Computed values

Crystal & Symmetry & Case & Theory & Remark & Result & experiment \\
\hline
As4 Be1 Ca1 Si2 & #82 & - & PET-MAD-S 1.6 (machine-learned potential) & - & Voigt–Reuss–Hill shear modulus 13.94 GPa; aggregate Young's modulus Y (VRH) 38.74 GPa; elastic stiffness constant C$_{11}$ 94.34 GPa; elastic stiffness constant C$_{12}$ 49.39 GPa; elastic stiffness constant C$_{13}$ 50.74 GPa; elastic stiffness constant C$_{33}$ 58.18 GPa & - \\
Cs1 La1 S2 & #166 & - & r²SCAN & - & E$_{form}$ -2.2 eV per atom & - \\
Eu2 O2 Se1 & #164 & -2% uniaxial strain along [11-20] & r²SCAN & - & mean density of states in a window of roughly ±0.2 eV centred on E$_{F}$ 0.862 states/eV per atom; spin polarisation in the vicinity of the Fermi level 92.89 %; maximum spin magnetic moment on a single atom 6.144 μB; ΔE vs. the undeformed cell 2.639 meV/atom; applied uniaxial stress (σ > 0 for tension) -2.253 GPa & - \\
Al1 Sc3 Zn2 & #164 & - & r²SCAN & - & softest optical mode frequency at q = 0 (negative if unstable) 89.55 cm⁻¹ & - \\
Co1 Cu1 Ga2 Ni1 & #156 & - & PET-OMat-S (machine-learned potential) & - & mean atomic volume 14 Å³/atom & - \\
Au1 Ti1 Zr2 & #123 & +1.6% biaxial strain in the (100) plane & HSE06 & without LO-TO splitting & highest phonon wavenumber at q = 0 (without LO–TO splitting) 232 cm⁻¹ & - \\
In4SbAs5 & Imm2 & - & r2SCAN+SOC & doubtful: it includes the strain energy of another functional's geometry & E$_{form}$ -0.2 eV per atom & - \\
elemental nitrogen & #15 & +2% uniaxial strain along [001], other dimensions held & HSE06+D3(BJ) & - & calculated energy band gap 9.6 eV & N2 (Pa-3): optical gap = 8.5 eV (film, 6 K, VUV absorption) \\
Cu9 Rh1 Sn2 & #71 & - & SG4 & - & E$_{form}$ 0.0 eV per atom & - \\
Al6 Cu1 Ru1 & #225 & - & HSE06 & - & E$_{form}$ -0.2 eV per atom & - \\
lithium metaborate & #9 & - & GW (G0W0 from r2SCAN) & - & calculated smallest direct gap 8.140 eV & LiBO2 (P21/c): optical gap = 7.56 eV (vacuum-UV transmission cutoff) \\
Br4 Cl2 In1 Li1 Na2 & #1 & - & PET-MAD-S 1.6 (machine-learned potential) & - & mean atomic volume 28 Å³/atom & - \\